Computed values

With r2SCAN+rVV10, we obtain for Pb<sub>5</sub>Bi<sub>21</sub>MnThTe<sub>20</sub>Se<sub>4</sub>S<sub>4</sub> (Cm) an energy of formation of -0.39 eV/atom. Calculations on the (2 1 1) surface of Ba<sub>10</sub>Ga<sub>4</sub>O (I222) with r2SCAN+rVV10 (remark: perhaps lowered by a distortion) yield a surface energy of 0.38 J/m2. With r2SCAN+rVV10, we obtain for Ba<sub>3</sub>(CN<sub>2</sub>)<sub>2</sub> (P-3m1) an energy of formation of -0.80 eV/atom. Calculations on CoVO<sub>4</sub> (Imma) with r2SCAN+U yield a volume of 9.4 Å³/atom. Calculations on the (1 0 1) surface of CsHgBr<sub>2</sub>Cl (P4/mmm) with RPBE (remark: relaxed again to a volume 15% larger than its try's) yield an adsorption energy of H by RPBE of 1.03 eV, an adsorption energy of OH by RPBE of 2.44 eV and an adsorption energy of H less that of OH by RPBE of -1.42 eV. With HSE06, we obtain for Mg<sub>3</sub>Nb<sub>6</sub>O<sub>11</sub> (P-3m1) a volume of 11.7 Å³/atom. In the lab, it shows a volume of 11.80 Å³/atom (diffraction). With r2SCAN, we obtain for Ru<sub>3</sub>Ir<sub>2</sub>ZnSi<sub>4</sub> (P2<sub>1</sub>2<sub>1</sub>2<sub>1</sub>) a volume of 13.3 Å³/atom. With r2SCAN, we obtain for MnTi<sub>2</sub>O<sub>6</sub> (Cmmm) a largest atomic moment of 2.49 μB, a magnetisation of 0.00 T and a lead of parallel spins over the best other order of -16 meV per magnetic atom. With HSE06, we obtain for ordered In<sub>0.5</sub>Ga<sub>0.5</sub>Te (C2/c) a calculated band gap of 0.95 eV. With HSE06, we obtain for α-YPS (P-1) a calculated band gap of 6.14 eV. Calculations on Ti<sub>14</sub>Nb<sub>5</sub>O<sub>4</sub>N<sub>17</sub> (P3m1) with r2SCAN yield a density of 5.87 g/cm³, an energy above competing phases of 70 meV/atom, a cohesive energy of 6.69 eV/atom and a states at Fermi level of 0.39 per eV per atom. Calculations on Dy<sub>2</sub>Os<sub>2</sub>Sn (C2/c) with PBEsol yield a volume of 21.2 Å³/atom. Calculations on CoZnB (Cmcm) with r2SCAN yield a volume of 9.8 Å³/atom. With r2SCAN, we obtain for dicalcium silicide (Ca<sub>2</sub>Si) (Fm-3m) an energy of formation of -0.55 eV/atom. When Ca2Si (Pnma) is measured, the formation enthalpy is -168 kJ/mol, or -0.5804 eV/atom (powder, 298 K, Knudsen effusion mass spectrometry and microbalance). Calculations on La3MoN5 (I4/mcm) with r2SCAN yield a net moment of 0.00 μB/atom. Calculations on LaY<sub>2</sub>Hf<sub>6</sub>N<sub>9</sub> (P-31m) with r2SCAN yield a bulk modulus of 228 GPa. With r2SCAN, we obtain for Ca<sub>15</sub>OsO<sub>16</sub> (P4/mmm) a calculated band gap of 2.13 eV. With r2SCAN, we obtain for Ti5O9 (Cm) a volume of 11.3 Å³/atom. In the lab, Ti5O9 (P-1) shows a volume of 10.61 Å³/atom (diffraction). Calculations on the (1 0 2) surface of Al<sub>5</sub>Si<sub>18</sub>C<sub>20</sub>PN<sub>4</sub> (P1) with r2SCAN (remark: may be polar) yield a surface energy of 3.37 J/m2. Calculations on the (010) surface of Cu2SiSe3 (Cc) with r2SCAN+rVV10 yield a semilocal electron affinity of 4.32 eV and a semilocal ionisation energy of 5.03 eV. With r2SCAN, we obtain for HgCdIn6Ge6Sb2O28 (R-3m) an energy of formation of -1.70 eV/atom. With r2SCAN+rVV10, we obtain for CsHfV<sub>12</sub>Sn<sub>7</sub>Sb<sub>7</sub> (P-6m2) a volume of 21.1 Å³/atom. With r2SCAN, we obtain for Li<sub>18</sub>Cd<sub>11</sub>In<sub>2</sub>Sn<sub>9</sub>S<sub>39</sub> (P1) a bulk modulus of 37 GPa. Calculations on Li6BaHf2Ti6O20 (R-3) with r2SCAN+U yield a shear modulus of 38 GPa and a Young's modulus of 100 GPa. With r2SCAN+rVV10, we obtain for CaY<sub>10</sub>HfON<sub>11</sub> (P4/mmm) a calculated band gap of 0.00 eV. With r2SCAN, we obtain for the (0001) surface of Be12GeSi8B3C9N3 (P63cm) a surface energy of 1.49 J/m2. Calculations on Hf<sub>2</sub>CoPt<sub>5</sub> (Amm2) with r2SCAN yield a largest atomic moment of 1.79 μB, a magnetisation of 0.15 T, a size of the spin polarisation at Fermi level of 40 % and a lead of parallel spins over the best other order of 10 meV per magnetic atom. With r2SCAN, we obtain for GdHf<sub>16</sub>(PN<sub>4</sub>)(CN<sub>2</sub>)<sub>9</sub>N<sub>14</sub> (P3) a volume of 12.3 Å³/atom. Calculations on NaMg<sub>2</sub>GaTe<sub>4</sub> (Pmn2<sub>1</sub>) with derived from HSE06, and from the study of doping limits (r2SCAN+rVV10, against HSE06's band edges) yield a span between the two doping limits of 0.83 eV. Calculations on LaLuB<sub>2</sub>O<sub>6</sub> (P2<sub>1</sub>/c) with r2SCAN+U ΔSCF yield a Stokes shift of Ce³⁺ of 0.35 eV. Calculations on Sc<sub>7</sub>Ni<sub>3</sub>Zn<sub>2</sub> (C2/m) with r2SCAN yield a shear modulus of 43 GPa and a Young's modulus of 111 GPa. With r2SCAN+rVV10, we obtain for Pb<sub>3</sub>MgS<sub>4</sub> (R-3m) a binding energy of a hydrogen-like donor of 1.0 meV, an orbital radius of a hydrogen-like donor of 97.9 Å and a static permittivity that screens a point charge of 76.1.